DFT results

Formula	Space group	Case	Theory	Calculated minimum direct energy gap [eV]	measured
InSc2N3	Immm	(010) surface, 9.1 Å film	WC	1.338	-
Ge2O6Sn(001) slab	C2/c	thickness t = 8.0 Å	HSE06	2.626	-
O4SnTi(010) slab	Cmmm	thickness t = 10.1 Å	PBE	1.494	-
BeHgTe3Zn	Cm	-	PBE+D3(BJ)	0.914	-
α-lead fluoride(001) slab	Pnma	thickness t = 11.5 Å	HSE06@PBE	5.856	bulk PbF2 (Fm-3m): band gap = 5.84 eV (298 K, reflectance)
AlSb (aluminum antimonide)	-	(110) facet, thickness t = 17.4 Å	HSE06@PBE	1.816	bulk AlSb (F-43m): smallest direct gap = 2.3 eV (300 K)
GaAl2Sb3	P3m1	-	PBEsol	0.479	-
As2GaIn2Sb(11-20) slab	P3m1	thickness t = 6.6 Å	HSEsol	1.205	-
S3SeW2	Cm	free-standing 2D crystal, 1-layer	r2SCAN	1.957	-
Al2CS(11-20) slab	R3m	thickness t = 6.9 Å	PBEsol+D3(BJ)	1.106	-
Bi2InS2SbTe4	Pm	-	LDA	0.491	-
AlInO3(11-20) slab	R3c	thickness t = 5.2 Å	r2SCAN	2.176	-
Sc2GeHfO7	Cm	-	r2SCAN	5.157	-
Sr2NF (strontium nitride fluoride)	-	(11-20) thin film, roughly 8 Å in thickness, a {110} face of the cubic parent, outermost fluorine substituted with hydrogen	PBEsol	1.026	-
BaCuO2 (barium cuprate)	Cmcm	(001) facet, thickness t = 8.0 Å	r2SCAN	0.810	-
beta-silicon nitride(0001) slab	-	thickness t = 4.4 Å	r2SCAN	1.677	bulk Si3N4 (c (cubic), Fd-3m): band gap = 4.8 eV